Formula & Space group & System & experimental value & Theory & Remark & Calculated band-gap energy [eV] \\
\hline
PbK$_6$GeSe$_6$ & Cm, no. 8 & - & - & PBEsol0 & - & 2.53 \\
Ba-Pt-Ga compound Ba$_2$PtGa & R3m, no. 160 & - & - & TM & - & 0.00 \\
Zr-V-Zn compound Zr$_3$V$_2$Zn & P4/mmm, no. 123 & - & - & DFT-PBEsol & not the ground state; doubtful & 0.00 \\
Li3NbS3Te & R3m & -1% biaxial strain in the (0001) plane & - & PBEsol+DMFT & - & 2.28 \\
Al$_4$S$_4$TeSe & Imm2, no. 44 & - & - & evGW0@r2SCAN & - & 4.40 \\
magnesium sulfide MgS & R3m, no. 160 & - & - & hybrid DFT (HSE06) & - & 4.53 \\
Mn-Fe compound Mn$_5$Fe & P$\bar{6}$2m, no. 189 & +2.25% shear deformation between [11$\bar{2}$0] and [1$\bar{1}$00] & - & DFT (r2SCAN) & - & 0.00 \\
Nb-Al compound NbAl & P2$_1$3, no. 198 & - & - & hybrid DFT (HSE06) & - & 0.00 \\
ZrMo2O8 & C2/c & +1% uniaxial strain along [100] & - & DFT-PBEsol & - & 2.94 \\
palladium silicide PdSi & P4/nmm, no. 129 & - & PdSi (B31, Pnma): band gap = 0 eV (a metal, no gap) & hybrid DFT (HSE06) & - & 0.00 \\
Al$_5$Ga$_2$As$_2$Sb$_5$ & R3m, no. 160 & - & - & DFT-PBEsol & - & 0.29 \\
strontium calcium selenide Sr$_3$CaSe$_8$ & P2, no. 3 & uniaxial [001] strain of +2.4% & - & hybrid DFT (HSE06) & - & 1.44 \\
Sn3PtO8 & Immm & - & - & hybrid DFT (HSE06) & - & 2.23 \\
CaCdO2 & P4/mmm & - & Cd0.5Ca0.5O (alloy, Fm-3m): optical gap = 2.83 eV & DFT (r2SCAN) & - & 1.01 \\
Y-Pt-Rh-Al compound Y$_2$Pt$_3$RhAl$_2$ & P3m1, no. 156 & - & - & N12-SX & - & 0.00 \\
Ca-Mg-Y-Zn compound CaMgYZn & P4mm, no. 99 & - & - & hybrid DFT (HSE06) & - & 0.00 \\